When Na$_{2}$Tl$_{6}$TeBr$_{7}$ (space group Cm) (mid pair) is calculated with DFT-PBEsol, the calculated largest E$_{g}$ near the Fermi energy is 0.757 eV and the calculated energy gap between occupied and unoccupied states is 0.728 eV.
Experiment gives GaAs0.5Sb0.5 (alloy, F-43m) a band gap of 0.81 eV. We ran GW (G0W0 from r²SCAN) on ordered GaAs$_{0.5}$Sb$_{0.5}$ (space group Pmn2$_{1}$) and found that its calculated largest E$_{g}$ near the Fermi energy is 0.836 eV and its calculated energy gap between occupied and unoccupied states is 0.836 eV.
We ran SCAN on ordered AgAlSe$_{1.5}$Te$_{0.5}$ (space group C2) and found that its calculated largest E$_{g}$ near the Fermi energy is 1.581 eV and its calculated energy gap between occupied and unoccupied states is 1.581 eV.
When neutral hydrogen in an interstitial position in HfSnO$_{4}$ (space group Cmmm) (simulation box of 48 atoms) is calculated with DFT-r2SCAN, the calculated largest E$_{g}$ near the Fermi energy is 3.084 eV and the calculated energy gap between occupied and unoccupied states is 0.000 eV.
As measured, undoped ZnSe (wurtzite, P63mc) has a band gap of 2.83 eV. We ran DFT (LDA) on substitutional iron on the zinc site in wurtzite zinc(II) selenide (space group P6$_{3}$mc) (doped with 12.5% iron) (remark: doubtful) and found that its calculated largest E$_{g}$ near the Fermi energy is 0.550 eV.
Experiment gives undoped Zn2TiO4 (cubic inverse spinel, Fd-3m) an optical gap of 3.56 eV (direct Tauc plot, phase assigned within multiphase powder, diffuse reflectance Tauc plot). When Ga substituting for Zn (4-fold site) in Zn2TiO4 (space group Imma) (1 in 8) is calculated with DFT-PBEsol, the calculated largest E$_{g}$ near the Fermi energy is 1.470 eV and the calculated energy gap between occupied and unoccupied states is 0.000 eV.
When Re$_{3}$Cl$_{8}$F (space group Cm) (well-separated dopants) is calculated with DFT-HSE06, the calculated largest E$_{g}$ near the Fermi energy is 1.511 eV and the calculated energy gap between occupied and unoccupied states is 1.511 eV.
We ran WC on S substituting for Se in a sheet of GaSe (1 in 18) and found that its calculated largest E$_{g}$ near the Fermi energy is 1.923 eV and its calculated energy gap between occupied and unoccupied states is 1.923 eV.
We ran DFT-HSE06 on a neutral vacant cadmium site (site 3 of 5) in PbCd$_{5}$S$_{6}$ (space group Pm) (simulation box of 24 atoms) and found that its calculated largest E$_{g}$ near the Fermi energy is 1.315 eV and its calculated energy gap between occupied and unoccupied states is 0.000 eV.
When YCu$_{2}$BiO$_{2}$Se$_{2}$ (space group P4mm) is calculated with HSEsol, the calculated largest E$_{g}$ near the Fermi energy is 1.417 eV and the calculated energy gap between occupied and unoccupied states is 1.417 eV.
Experimentally, undoped CdTe (F-43m) has a band gap of 1.4 eV (298 K, direct). We ran DD-RSH-CAM on substitutional molybdenum on the cadmium site in cubic cadmium(II) telluride (on 1 of 16 sublattice sites) (remark: doubtful: a missing or small moment may come from starting with too little spin, or none) and found that its calculated largest E$_{g}$ near the Fermi energy is 0.870 eV, its calculated energy gap between occupied and unoccupied states is 0.335 eV, its total magnetic moment per cell is 2 μ_B and its largest on-site spin moment is 2.486 μ_B.
Experimentally, Al4C3 (R-3m) has a band gap of 3.0 eV (approximate value). When rhombohedral Al4C3 (space group R-3m) is calculated with DFT-HSE06, the calculated largest E$_{g}$ near the Fermi energy is 2.167 eV and the calculated energy gap between occupied and unoccupied states is 2.167 eV.
We ran DFT-PBEsol on substitutional bismuth on the tellurium site (site 5 of 6) in ordered Cd$_{0.375}$Zn$_{0.625}$Te (space group Pmm2) (on 1 of 16 sublattice sites) (remark: doubtful) and found that its calculated largest E$_{g}$ near the Fermi energy is 0.426 eV.
We ran optPBE-vdW on Cd substituting for Cr in Na3CrH6 (space group R-3) (1 in 7) and found that its calculated largest E$_{g}$ near the Fermi energy is 1.658 eV and its calculated energy gap between occupied and unoccupied states is 0.000 eV.
We ran DFT-HSE06 on substitutional palladium on the silicon site in Si$_{2}$CN$_{4}$ (space group Pc) (on 1 of 8 sublattice sites) and found that its calculated largest E$_{g}$ near the Fermi energy is 2.574 eV and its calculated energy gap between occupied and unoccupied states is 1.314 eV.
Experiment gives undoped In2S3 (I41/amd) a band gap of 2.1 eV. We ran evGW0@r²SCAN on Co substituting for In in In2S3 (space group R-3c) (1 in 12) and found that its calculated largest E$_{g}$ near the Fermi energy is 1.521 eV and its calculated energy gap between occupied and unoccupied states is 1.521 eV.
When substitutional scandium on the titanium site in half-Heusler TiRhSb (on 1 of 8 sublattice sites) is calculated with DFT-HSE06, the calculated largest E$_{g}$ near the Fermi energy is 1.225 eV and the calculated energy gap between occupied and unoccupied states is 0.000 eV.
Experimentally, NbS3 (P-1) has a band gap of 1.0 eV (photoconduction edge). We ran DD-RSH-CAM+SOC on niobium trisulphide-I and found that its calculated largest E$_{g}$ near the Fermi energy is 1.081 eV and its calculated energy gap between occupied and unoccupied states is 1.081 eV.
We ran rSCAN on In$_{3}$Al$_{3}$P$_{5}$As (space group Pmm2) and found that its calculated largest E$_{g}$ near the Fermi energy is 1.591 eV and its calculated energy gap between occupied and unoccupied states is 1.591 eV.
We ran DD-r²SCANH on a neutral vacant carbon site in RbLaSiC$_{4}$N$_{8}$ (space group I-4) (simulation box of 30 atoms) and found that its calculated largest E$_{g}$ near the Fermi energy is 4.420 eV, its calculated energy gap between occupied and unoccupied states is 4.420 eV, its total magnetic moment per cell is 2 μ_B and its largest on-site spin moment is 0.725 μ_B.
In the lab, Ta2O5 (phase not stated) shows a band gap of 4.0 eV. We ran LMBJ on B-tantalum(V) oxide and found that its calculated largest E$_{g}$ near the Fermi energy is 4.607 eV and its calculated energy gap between occupied and unoccupied states is 4.607 eV.
When Bi substituting for Cd in Cu2CdSiSe4 (space group Pmn21) (1 in 4) is calculated with r²SCAN+D3(BJ), the calculated largest E$_{g}$ near the Fermi energy is 0.476 eV and the calculated energy gap between occupied and unoccupied states is 0.476 eV.
When ordered Sc$_{0.375}$In$_{0.375}$Ga$_{0.25}$N (space group Cm) is calculated with DFT-HSE06, the calculated largest E$_{g}$ near the Fermi energy is 2.283 eV and the calculated energy gap between occupied and unoccupied states is 2.283 eV.
When substitutional lead on the germanium site (next to 3 S and 3 Te) in SnGe$_{2}$STe$_{2}$ (space group P3m1) (on 1 of 8 sublattice sites) is calculated with DFT-HSE06, the calculated largest E$_{g}$ near the Fermi energy is 0.828 eV and the calculated energy gap between occupied and unoccupied states is 0.828 eV.